Calculated properties

r²SCAN predicts that Pd3Sn2P (Cmc21) has a volume of 18.2 Å³/atom.
r2SCANh predicts that yttrium hafnium nitride (YHf5N4) (C2/m) has a volume of 14.5 Å³/atom.
r2SCAN+rVV10 predicts that lithium tetracyanoborate (P-43m) has a volume of 16.3 Å³/atom.
r²SCAN predicts that the Hf-Ta compound HfTa2 (P63/mmc) has a volume of 19.7 Å³/atom.
r²SCAN predicts that the La-Al compound LaAl5 (P6/mmm) has a volume of 20.0 Å³/atom.
r²SCAN gives delafossite platinum cobaltate a volume of 10.2 Å³/atom.
HSE06 predicts that Bi3 S6 Sb1 (P21/m) has a volume of 26.0 Å³/atom.
r²SCAN gives HgMo6Se8 (R-3) a volume of 21.5 Å³/atom.
r2SCAN+rVV10 gives Ta2WTe6 (C2/m) a volume of 26.6 Å³/atom.
r²SCAN gives the W-Rh compound WRh5 (Cmmm) a volume of 14.0 Å³/atom.
r2SCAN+rVV10 predicts that sodium rhenium oxide (Na2ReO3) (P63/mcm) has a volume of 13.2 Å³/atom.
r2SCANh predicts that strontium manganese tin oxide (Sr4MnSn5O16) (C2/m) has a volume of 14.5 Å³/atom.
r²SCAN predicts that lithium cuprate (Immm) has a volume of 9.7 Å³/atom. Experiment gives it a volume of 9.85 Å³/atom (diffraction).
r²SCAN predicts that vanadium gallium carbide (V5GaC2) (P63/mmc) has a volume of 11.7 Å³/atom.
r2SCAN+U+rVV10 gives perovskite yttrium chromite a volume of 10.9 Å³/atom.
r2SCAN+U+rVV10 gives palladium scandium oxide (PdSc4O8) (Cmmm) a volume of 10.8 Å³/atom.
r2SCAN+rVV10 predicts that potassium gadolinium iodide (K3GdI6) (P21/c) has a volume of 42.7 Å³/atom.
r²SCAN predicts that yttrium zirconium nitride (YZrN2) (R-3m) has a volume of 13.2 Å³/atom.
r2SCAN+rVV10 gives magnesium scandium aluminum oxide (MgScAlO4) (R3m) a volume of 10.7 Å³/atom.
r²SCAN gives tristrontium aluminate (R-3) a volume of 15.3 Å³/atom.
r²SCAN predicts that strontium lutetium oxide (Sr3Lu4O9) (R32) has a volume of 15.3 Å³/atom.
r²SCAN predicts that BaZrN2 (P4/nmm) has a volume of 18.3 Å³/atom.
r²SCAN gives the Zr-Au-Al compound Zr2Au3Al4 (P21/c) (spin-unpolarized) a volume of 17.5 Å³/atom.
r²SCAN predicts that zirconium niobium carbide (ZrNb5C5) (C2/m) has a volume of 12.4 Å³/atom.
r²SCAN predicts that the Ag-In compound Ag4In (I4/m) has a volume of 18.1 Å³/atom.
HSEsol gives magnesium zinc tin selenide (Mg12Zn11SnSe24) (Pm) a volume of 24.5 Å³/atom.
r2SCAN+rVV10 predicts that chalcopyrite copper gallium telluride has a volume of 26.9 Å³/atom.
r²SCAN gives Ba1 F1 Se1 (C2/m) a volume of 24.6 Å³/atom.
r2SCANh gives yttrium gallium iridium oxide (Y17GaIr6O36) (P1) a volume of 13.4 Å³/atom.
r2SCAN+rVV10 predicts that BiSe2 (C2/m) has a volume of 27.8 Å³/atom.
r²SCAN gives calcite CaCO3 (R-3c) a volume of 12.3 Å³/atom. As measured, CaCO3 (R-3c) has a volume of 12.25 Å³/atom (295 K, diffraction).
r2SCAN+rVV10 predicts that sodium tin antimonide (Na3SnSb3) (Cm) has a volume of 30.7 Å³/atom.